Calculations on orthorhombic BaSi2 (space group Pnma) (+1.2% biaxial strain in the (100) plane) with r2SCANh yield a computed min. direct gap of 1.532 eV. As measured, BaSi2 (Pnma) has a smallest direct gap of 1.39 eV (film, 500 nm, 295 K, direct absorption edge from photocurrent spectrum).
Calculations on Al4Ga2LuP7 (space group Imm2) with HLE17 yield a computed min. direct gap of 2.094 eV.
Calculations on rhombohedral yttrium oxide fluoride with r2SCAN+D3(BJ) yield a computed min. direct gap of 5.513 eV. In experiments on YOF (R-3m), the band gap is 7.2 eV (powder).
Calculations on AgCu3S8Si2Zn2 (space group C2) with PBEsol yield a computed min. direct gap of 1.160 eV.
With HSE06+D3(BJ), we obtain for C20H12Br2N4O4 (space group Cc) a computed min. direct gap of 2.295 eV.
Calculations on H6Mg2Ru (space group Fm-3m) (uniaxial strain ∥ [111]: -2%) with HSE06 yield a computed min. direct gap of 4.568 eV, an E_strain of 1.515 meV per atom and a σ_uniaxial (tensile > 0) of -2.900 GPa.
Calculations on Br8C10N2 (space group P21/c) with HSE06+D3(BJ) yield a computed min. direct gap of 3.480 eV and a direction-averaged hole mass mh (harmonic mean) of 3.459 m_e.
With HSE06, we obtain for RhBiSe (space group P213) a computed min. direct gap of 1.068 eV.
With HSE06, we obtain for AuLiO4Sr2 (space group P4/mmm) a computed min. direct gap of 3.042 eV and a direction-averaged hole mass mh (harmonic mean) of 1.336 m_e.
With GW (G0W0@PBEsol), we obtain for AsO8Sc2V (space group Amm2) (under biaxial strain of +1.5% in the (001) plane) a computed min. direct gap of 5.646 eV and a median optical transition energy of 10.09 eV.
With PBEsol, we obtain for wurtzite CdS (space group P63mc) a computed min. direct gap of 1.082 eV. When it is measured, the band gap is 2.5 eV (298 K).
With HSE06, we obtain for Ca3GeHfO7 (space group I4mm) (in the unit cell of Sr3HfGeO7) a computed min. direct gap of 4.305 eV.
With HSE12, we obtain for As3BiRu2 (space group Pm) a computed min. direct gap of 1.280 eV and a median optical transition energy of 3.841 eV.
Calculations on As2CdLaLi (space group P3m1) with PBEsol yield a computed min. direct gap of 1.006 eV.
With HSE06, we obtain for AlBPSb (space group P-4m2) (remark: doubtful) a computed min. direct gap of 0.307 eV.
Calculations on C7H5Br2NO2 (space group P-1) with HSE06+D3(BJ) yield a computed min. direct gap of 3.843 eV and a direction-averaged hole mass mh (harmonic mean) of 2.925 m_e.
Calculations on Bi4SiTe7 (space group P-3m1) (pressurized to 2 GPa) with r2SCANh yield a computed min. direct gap of 0.861 eV.
With evGW0@r2SCAN, we obtain for AsS (space group C2/c) (at 3 GPa) a computed min. direct gap of 1.919 eV.
With DD-RSH-CAM, we obtain for C8H9NSe (space group P-1) a computed min. direct gap of 4.195 eV.
With B1WC, we obtain for CdGeLi2S4 (space group I-42m) a computed min. direct gap of 3.325 eV. In experiments on CdGeLi2S4 (Pmn21), the band gap is 3.1 eV.
Calculations on AlAsCdTe (space group R3m) (in the unit cell of CdAlSbTe) with PBEsol (remark: doubtful: the gap is so narrow that the bands may be crossed or inverted) yield a computed min. direct gap of 0.041 eV.
With HSE06, we obtain for Ba3SSe2 (space group P-3m1) a computed min. direct gap of 3.116 eV.
Calculations on Cd5Hg2S4Se3 (space group R3m) (in the unit cell of Hg2Zn5S4Se3) with r2SCAN yield a computed min. direct gap of 0.573 eV.
With HSE06+D3(BJ), we obtain for InGa7Te2Se6 (space group P3m1) (at 2 GPa) a computed min. direct gap of 0.796 eV.